First-principles data

With PBEsol, we obtain for LiNbS$_3$ (space group No. 148) (+1.5% uniaxial strain parallel to [1$\bar{1}$00]) a volume of 19.0 Å³ per atom.

With mBJ, we obtain for ordered PbZr$_{0.5}$Ti$_{0.5}$O$_3$ (space group No. 99) a calculated smallest direct gap of 3.146 eV.

With GW (G0W0 from PBE), we obtain for AlNbO$_4$ (space group No. 65) a calculated smallest direct gap of 3.027 eV.

With LDA, we obtain for PtFe$_2$ (space group No. 164) a net magnetic moment of 1.88 μB per atom.

With MACE-MPA-0+D3(BJ) (machine-learned potential), we obtain for ordered K$_{0.5}$Na$_{0.5}$HSe (space group No. 6) (remark: doubtful: it relaxed to a cell whose proportions differ from the given one's by over 8%) a volume of 22.0 Å³ per atom.

With PBE, we obtain for HfSiC$_2$ (space group No. 156) (P3m1 atomic arrangement with 25% mixed pairs) a volume of 13.3 Å³ per atom.

Calculations on CuSO4 (space group F-43m) with r2SCAN yield a net magnetic moment of 0.17 μB per atom.

With SevenNet-l3i5 (machine-learned potential), we obtain for ordered Ba$_{0.5}$Ca$_{0.5}$ZrO$_3$ (space group No. 44) a formation energy of -3.20 eV per atom.

Calculations on PbCd3Se2Te2 (space group Cm) with GLLB-SC yield a hole mass (harmonic mean over directions) of 0.553 m_e.

With PBEsol, we obtain for a two-dimensional crystal of YCI (+2.25% uniaxial strain along the shortest lattice vector) a work function of 4.43 eV.

With GLLB-SC, we obtain for ordered Cd$_{0.25}$Zn$_{0.75}$O (space group No. 156) (+3% uniaxial strain parallel to [0001]) a calculated band gap of 1.33 eV. Measurements on Cd0.25Zn0.75O (alloy, P63mc) find a band gap of 2.46 eV (film, near-band-edge luminescence).

With r2SCAN+D4, we obtain for BeCd4Zn3O8 (space group Pm) a calculated band gap of 0.61 eV.

With revTPSS, we obtain for CuAl2-type CrSb$_2$ (space group No. 140) (opposite spins on successive (100) layers) a net magnetic moment of 0.00 μB per atom. Experimentally, CrSb2 (I4/mcm) has a saturation moment per atom of 0.4 μB (saturation moment).

With PET-OMat-S (machine-learned potential), we obtain for a two-dimensional crystal of GeSe (strained +0.75% along both in-plane axes) a lowest optical phonon at the zone centre (negative if imaginary) of 68.55 cm⁻¹.

With PET-OMat-S (machine-learned potential), we obtain for Fe$_2$RhCo (space group No. 63) a volume of 12.6 Å³ per atom.

With PBE, we obtain for Ti$_2$CuAl (space group No. 65) (+1.2% uniaxial strain parallel to [100]) a density of states within about 0.2 eV of the Fermi level of 1.071 states/eV per atom, a mean Fermi velocity of 2.905 10⁵ m/s, an energy relative to the unstrained cell of 0.656 meV/atom and a uniaxial stress, positive in tension of 1.014 GPa.

With PBEsol, we obtain for a two-dimensional crystal of PbSe an ionization potential of 4.42 eV.

With MACE-MPA-0 (machine-learned potential), we obtain for ordered In$_{0.5}$Al$_{0.5}$P$_{0.5}$As$_{0.5}$ (space group No. 25) (same cell size and shape as InGaPAs) a lowest optical phonon at the zone centre (negative if imaginary) of 86.31 cm⁻¹.

Calculations on 2H-CuGaO2 (space group P63/mmc) (-1.5% biaxial strain in the (0001) plane) with PBEsol yield an energy relative to the unstrained cell of 4.510 meV/atom and a mean in-plane stress, positive in tension of -4.697 GPa.

With PET-OMat-S (machine-learned potential), we obtain for rock-salt TiN (space group Fm-3m) (+3% uniaxial strain along [001], other dimensions held) a lowest optical phonon at the zone centre (negative if imaginary) of 411.2 cm⁻¹.

With PBE+D3(BJ), we obtain for GeS$_2$ (space group No. 137) (under biaxial strain of -1.5% in the (001) plane) a volume of 21.5 Å³ per atom. As measured, unstrained GeS2 (I-42d) has a volume of 22.88 Å³/atom (diffraction).

With PET-OMat-S (machine-learned potential), we obtain for ordered Cd$_{1.5}$Hg$_{1.5}$P$_2$ (space group No. 111) a formation energy of 0.29 eV per atom.

Calculations on rock-salt LaTe with LDA (remark: without LO-TO splitting) yield a highest zone-center phonon frequency of 159 cm⁻¹.

With PBE, we obtain for LiAgCl$_2$ (space group No. 123) a volume of 20.7 Å³ per atom.